{"formula": "Ir₂CoS₄", "sg": "No. 227", "xc": "r2SCAN linear response, Monte Carlo", "Néel point calculated by the linear-response method [K]": 191}
{"formula": "CuY₂O₄", "sg": "No. 139", "xc": "r2SCAN linear response, Monte Carlo", "Néel point calculated by the linear-response method [K]": 285}
{"formula": "FeTlO₂", "sg": "No. 155", "xc": "r2SCAN linear response, Monte Carlo", "Néel point calculated by the linear-response method [K]": 958}
{"formula": "FeCaOSe", "sg": "No. 36", "xc": "r2SCAN linear response, Monte Carlo", "Néel point calculated by the linear-response method [K]": 221}
{"formula": "α-Sr2CrO4", "sg": "I4/mmm", "measured": "Néel temperature 117 K (K2NiF4 type, powder, muon spin rotation)", "xc": "r2SCAN linear response, Monte Carlo", "Néel point calculated by the linear-response method [K]": 82}
{"formula": "Pd₂ClF₃", "sg": "No. 2", "xc": "r2SCAN linear response, Monte Carlo", "Néel point calculated by the linear-response method [K]": 193}
{"formula": "OsNaO₃", "sg": "No. 167", "measured": "OsNaO3 (Pnma): Néel temperature 410 K", "xc": "r2SCAN linear response, Monte Carlo", "Néel point calculated by the linear-response method [K]": 738}
{"formula": "FeCsO₂", "sg": "No. 46", "xc": "r2SCAN linear response, Monte Carlo", "Néel point calculated by the linear-response method [K]": 1056}